Calculated properties

compound, space group, case, functional, remark, result, observed
Ac2Lu2TeS5, Amm2, -, r2SCAN+D3(BJ)-ATM, -, ΔE_f -2.4 eV atom⁻¹, -
AgSnBi, F-43m, -, PET-OMAD-S (machine-learned potential), -, mean atomic volume 27 Å3/atom, -
KNa2P, Pmmn, -, DFT-HSE06, -, lowest zone-centre optic mode frequency (negative when imaginary) 51.64 cm^-1, -
Ta3Mn2, R-3m, -, DFT-r2SCAN, without LO-TO splitting, maximum zone-center phonon frequency (no LO-TO splitting) 266 cm^-1, -
calcium-intercalated graphite (CaC6), -, -, DFT-r2SCAN, -, a 4.329 Å; cell parameter along the c axis 13.38 Å; theoretical density 2.573 g cm⁻³; avg. NN distance r_NN 1.616 Å, "a = 4.33, c = 13.57 Å (X-ray diffraction)"
HfO2, Pa-3, on the lattice of RuO2, MACE-MPA-0 (machine-learned potential), -, lowest zone-centre optic mode frequency (negative when imaginary) -172.1 cm^-1, -
Ca2Cu2In, Immm, on the lattice of Ba2Cu2In, DFT-PBEsol, -, DOS near E_F (about ±0.2 eV) 0.489 states/eV per atom, -
Ti3Co2Cu, P4/mmm, -, DFT-r2SCAN, -, DOS near E_F (about ±0.2 eV) 0.645 states/eV per atom; spin polarisation near the Fermi level 34.23 %; maximum site-projected spin moment 1.477 Bohr magnetons, -
Ca2HfZrGe2O10, P-1, -, DFT-r2SCAN, "doubtful: the cells may differ in a second way, such as a distortion that only some of them made, so their differences needn't come from the stated change", mean atomic volume 13 Å3/atom, -
Mg2TiZn6, P6/mmm, -, SevenNet-l3i5 (machine-learned potential), without LO-TO splitting, maximum zone-center phonon frequency (no LO-TO splitting) 200 cm^-1, -
MnCoSi4, P4/mmm, -, DFT-HSE06, -, theoretical E_g 0.0 eV, -
SrAs2, P21/m, -, MACE-MPA-0 (machine-learned potential), -, bulk modulus B_0 41 GPa, -
BaLaAgS3, Cmcm, +3% uniaxial strain along [001], DFT-r2SCAN, -, theoretical E_g 2.2 eV, -
BaNbNO2, P4mm, -, DFT (LDA), -, theoretical smallest direct gap 1.665 eV, -
YScTi, I4mm, -, PBEsol+DMFT, -, largest local d moment surviving at long times in the paramagnet 0.309 Bohr magnetons; largest instantaneous d-shell magnetic moment 1.716 Bohr magnetons; ratio of the quasiparticle effective mass to the band mass 1.128, -
Na2ScO6Br, R-3, -, MACE-MPA-0 (machine-learned potential), -, ΔE_f -1.4 eV atom⁻¹, -
LaFClI, R3m, "+1.5% biaxial strain in the (0001) plane, other dimensions held", rVV10, without LO-TO splitting, maximum zone-center phonon frequency (no LO-TO splitting) 274 cm^-1, -
Cs2Al2P2S, C2/m, -, DFT (LDA), -, theoretical E_g 1.7 eV, -
Cs2Ag2SeTe, P4mm, -, DFT (LDA), -, mean atomic volume 30 Å3/atom, -
MgZn5Se6, P3m1, -, PET-OMAD-S (machine-learned potential), -, bulk modulus B_0 59 GPa, -
CdAs2, I4122, -1% biaxial strain in the (001) plane, DFT-PBEsol, -, "lowest zone-centre optic mode frequency (negative when imaginary) 49.87 cm^-1; mean κ_lat (T = 300 K) 2.979 W/mK; lattice thermal conductivity perpendicular to the c axis at 300 K 2.146 W/mK; κ_ph ∥ c at 300 K 4.645 W/mK; mean phonon thermal conductivity κ_ph at 300 K, excluding phonon-isotope scattering 2.995 W/mK", -
NiAl, P213, -, EAM (force field), -, lowest zone-centre optic mode frequency (negative when imaginary) 64.15 cm^-1, -
ZrNb5C6, P4/mmm, -, PET-MAD-S 1.6 (machine-learned potential), -, Hill-averaged shear modulus G_H 146.0 GPa; E_Hill 368.5 GPa; elastic stiffness coefficient c11 448.5 GPa; elastic stiffness coefficient c12 224.4 GPa; elastic stiffness coefficient c13 100.6 GPa; elastic stiffness coefficient c33 572.7 GPa, -
Co4CuAgAl4, Pm, -, optB86b-vdW, -, net magnetization 0.3 μ_B/atom, -
Mg5ZnO6, P-6m2, -, PBEsol0, -, theoretical smallest direct gap 5.223 eV, -
CaMn3O6, R3, -, DFT-r2SCAN, doubtful, conduction-band effective mass 3.52 m0, -
TiAg, Pmma, "+2.4% biaxial strain in the (010) plane, other dimensions held", DFT-PBEsol, -, DOS near E_F (about ±0.2 eV) 1.231 states/eV per atom; mean Fermi velocity ⟨v_F⟩ 2.944 10⁵ m/s; spin polarisation near the Fermi level -6.15 %; maximum site-projected spin moment 0.201 Bohr magnetons; mean in-plane stress σ_∥ (positive = tensile) 6.251 GPa, -
Cu2InGaSeS3, Cm, -, DFT-HSE06, -, conduction-band effective mass 0.15 m0, -
Hf2PdN, P63/mmc, -, DFT-HSE06, doubtful: it includes the strain energy of another functional's geometry, ΔE_f -1.2 eV atom⁻¹, -
CuHg2InTe4, Cm, -, DFT-HSE06, -, theoretical smallest direct gap 0.426 eV, -
Y6AlGaN2, Fm-3m, -, HISS, -, DOS near E_F (about ±0.2 eV) 0.348 states/eV per atom, -
CdZn4S3Te2, R3m, -1.5% biaxial strain in the (11-20) plane, DFT-HSE06, -, a 4.075 Å; cell parameter along the c axis 49.67 Å; theoretical density 4.987 g cm⁻³; avg. NN distance r_NN 2.404 Å; minimum first-shell coordination distance d_min of Zn 2.312 Å; maximum first-shell bond length around zinc 2.631 Å, -